DFT results

[DFT (PBEsol)] tetragonal KRb3Sr4Bi4 (space group I4mm, tetragonal): calculated band-gap energy = 0.66 eV
[PET-OMAD-S (machine-learned potential)] ZnPd2In (space group Fm-3m): V/N = 15.5 A^3/atom
[GFN1-xTB (tight binding)] tetragonal B2AsP (space group P-4m2, tetragonal), 3/3 superlattice: V/N = 12.5 A^3/atom
[r²SCAN+D3(BJ)] monoclinic SiP (space group C2/m, monoclinic) (remark: without LO-TO splitting): highest optical phonon frequency at Γ = 556 cm⁻¹; vs experiment: SiP (Cmc21): highest zone-centre phonon 554 cm⁻¹ (polarised Raman)